Simulation summary

Task: estimate the optB88-vdW result for SnGeO2 [P4/nmm] (+1% axial strain in the [110] direction).
Answer: strain energy 0.998 meV per atom and uniaxial tensile stress (negative in compression) 1.682 GPa

Task: estimate the DFT-LDA result for Zn3Cd2MgSe6 [P31m] (under uniaxial strain of +2.4% in the [1-100] direction, other dimensions fixed).
Answer: CBM effective mass 0.09 m0

Q: What does r²SCAN+rVV10 give for W2SeTe3 [P3m1] (-1.5% uniaxial strain along [1-100])?
A: The calculated Eg^dir is 1.016 eV.

Task: estimate the AM05 result for Zr3N2O3 [Cmc21] (ε_biax = -1.5% in the (001) plane).
Answer: reciprocal of the direction-averaged inverse hole effective mass 1.671 m0

Task: estimate the DFT (PBEsol) result for TaNbSi2 [Pmm2].
Answer: DOS within ~0.2 eV of EF 0.380 states/eV per atom

Task: estimate the GW (G0W0@PBE) result for BaAlGeH [P3m1] (-1.5% uniaxial strain along [0001]).
Answer: calculated Eg^dir 1.431 eV

Q: What does PET-OMat-S (machine-learned potential) give for rhombohedral AlF3?
A: The volume per atom is 12 Å³/atom.
In the lab, AlF3 (R-3c) shows a volume of 10.90 Å³/atom (diffraction).

Task: estimate the SevenNet-0 (machine-learned potential) result for ZnNb2Se6 [P42/mnm].
Answer: volume per atom 24 Å³/atom